DFT results

We ran r2SCAN meta-GGA on Ba6GeN3 (#176) and found that its volume is 34 Å³/atom.

When (C4H4N2)(C2N2S)2 (P-1) is calculated with r2SCAN+D4, the volume is 13 Å³/atom.

We ran r2SCAN meta-GGA on Rh6Ge2B (#189) and found that its volume is 13 Å³/atom.

When LaNaTe2 (#227) is calculated with DFT (PBE), the volume is 35 Å³/atom.

When vanadium trichloride (VCl3) (#70) is calculated with r2SCAN+rVV10, the volume is 23 Å³/atom. In experiments on VCl3 (R-3), the volume is 22.62 Å³/atom (diffraction).

When Ni2Sr6O9 (#87) is calculated with r2SCAN meta-GGA, the volume is 15 Å³/atom.

We ran r2SCAN meta-GGA on Na2NiSO4F2 (#12) and found that its volume is 12 Å³/atom.

We ran r2SCANh on CuBS2 (#166) and found that its volume is 12 Å³/atom.

We ran r2SCAN meta-GGA on potassium osmate(VI) (K2OsO4) (#38) and found that its volume is 16 Å³/atom.

We ran DFT (PBE) on tetragonal strontium dicarbide and found that its volume is 19 Å³/atom. When it is measured, the volume is 19.09 Å³/atom (diffraction).

We ran r2SCAN+rVV10 on NiTeO3 (R-3) and found that its volume is 14 Å³/atom.

When VLiO2F2 (#14) is calculated with r2SCAN+U, the volume is 10 Å³/atom.

When TiZrHf4 (#187) is calculated with DFT (PBE), the volume is 22 Å³/atom.

When CrNaK2F6 (#123) is calculated with r2SCAN+U, the volume is 14 Å³/atom. When CrNaK2F6 (Fm-3m) is measured, the volume is 14.17 Å³/atom (293 K, diffraction).

We ran DFT (PBE) on Ga2IrCoY (#129) (NM calculation) and found that its volume is 17 Å³/atom.

When FeSeI (I212121) is calculated with r2SCAN meta-GGA, the volume is 33 Å³/atom.

We ran r2SCAN+rVV10 on Si4BiAs3 (P-3m1) and found that its volume is 25 Å³/atom.

When IrNaK2F6 (#225) is calculated with r2SCAN meta-GGA, the volume is 15 Å³/atom.

When stannous oxide (SnO) (#64) is calculated with optB86b-vdW, the volume is 18 Å³/atom. Experimentally, SnO (P4/nmm) has a volume of 17.48 Å³/atom (diffraction).

We ran r2SCAN meta-GGA on Cs2LaInCl6 (Fm-3m) and found that its volume is 39 Å³/atom.

We ran r2SCAN meta-GGA on PbNi2Ca5 (#140) (NM calculation) and found that its volume is 27 Å³/atom.

When Ga5RhSc (#123) is calculated with r2SCAN meta-GGA, the volume is 17 Å³/atom.

When NbHf2Te2 (#139) is calculated with r2SCAN+D4, the volume is 24 Å³/atom.

We ran r2SCAN meta-GGA on HfAsO4Cl (#12) and found that its volume is 14 Å³/atom.

When Lu2Ca2O5 (#166) is calculated with r2SCAN meta-GGA, the volume is 13 Å³/atom.

When half-Heusler TiPtSn (F-43m) (no spin) is calculated with r2SCAN meta-GGA, the volume is 20 Å³/atom. Experimentally, TiPtSn (F-43m) has a volume of 19.48 Å³/atom (diffraction).

We ran DFT (PBE) on monoclinic Cu2SiS3 and found that its volume is 18 Å³/atom.

We ran r2SCAN meta-GGA on CuSb2As2I (P-1) and found that its volume is 30 Å³/atom.

We ran r2SCAN meta-GGA on AlVB (#63) and found that its volume is 11 Å³/atom.

When BeNaP (#62) is calculated with r2SCAN meta-GGA, the volume is 15 Å³/atom.

We ran DFT (PBE) on WCrFeO6 (#65) and found that its volume is 11 Å³/atom.

When ZnBaSb (#129) is calculated with r2SCAN meta-GGA, the volume is 31 Å³/atom.